Calculated properties

Cs2NbF6 (P-3m1) was studied in r²SCAN, where its computed band gap equals 0.9 eV.

Mn2Fe5 (P-1) was studied in r²SCAN, where its computed band gap equals 0.0 eV.

CuIn4AlSe8 (P-42m) was studied in DD-r2SCANH with spin-orbit coupling, where its computed band gap equals 1.4 eV.

RuSn (P213) was studied in r²SCAN, where its computed band gap equals 0.1 eV.

Within DD-r2SCANH with spin-orbit coupling, Ac3AlSe6 (Cmc21) is found to have a computed band gap of 3.4 eV.

Cs3ErTe3 (C2/m) was studied in HSE (remark: 4f levels left out), where its computed band gap equals 2.9 eV.

Mg3ZnO4 (Pm-3m) was studied in r²SCAN, where its computed band gap equals 3.1 eV.

Within HSE, sulvanite Cu3NbS4 (P-43m) is found to have a computed band gap of 2.6 eV.

As measured, Ba2ZnS3 (Pnma) has a band gap of 3.18 eV (powder, optical absorption spectrum). Within G0W0 with spin-orbit coupling, Ba2ZnS3 (Pnma) is found to have a computed band gap of 3.6 eV.

Within DD-r2SCANH with spin-orbit coupling, GaAlN2 (P3m1) is found to have a computed band gap of 4.9 eV.

Within r²SCAN, Ag2ZnSnS4 (silver zinc tin sulfide) (I-42m) is found to have a computed band gap of 0.7 eV.

ZrSnSe4 (P2/m) was studied in HSE, where its computed band gap equals 0.2 eV.

Within DD-RSH-CAM with spin-orbit coupling, Sr6ScAl(BO3)6 (R-3) is found to have a computed band gap of 9.0 eV.

Within HSE, MnAu2GeS4 (I-4) is found to have a computed band gap of 1.2 eV.

Experimentally, La2SiO5 (P21/c) has an optical gap of 4.94 eV (undoped, indirect-allowed Tauc plot, diffuse reflectance). La2SiO5 (P21/c) was studied in r²SCAN, where its computed band gap equals 5.1 eV.

CdIn2GeN4 (I-42m) (start: HSE06) was studied in GW (G0W0 from HSE06), where its computed band gap equals 1.5 eV.

LaP2 (lanthanum diphosphide) (Cc) was studied in r2SCANh, where its computed band gap equals 1.1 eV.

Within HSE, SrSn3Se4 (Pm) is found to have a computed band gap of 0.9 eV.

Within HSE, quadruple perovskite NdCu3Fe4O12 (remark: 4f levels left out) is found to have a computed band gap of 0.0 eV.

Within HSE, AgHg2InSe4 (I-42m) is found to have a computed band gap of 0.4 eV.

two-layer pseudowollastonite (calcium metasilicate) (C2/c) was studied in r²SCAN, where its computed band gap equals 5.5 eV.

Ca2SBr2 (P-3m1) was studied in HSE06+D3, where its computed band gap equals 4.4 eV.

Within G0W0 with spin-orbit coupling, Ti9SnO20 (C2/m) is found to have a computed band gap of 3.5 eV.

Within HSE, InAlSb2 (P-4m2) is found to have a computed band gap of 1.2 eV.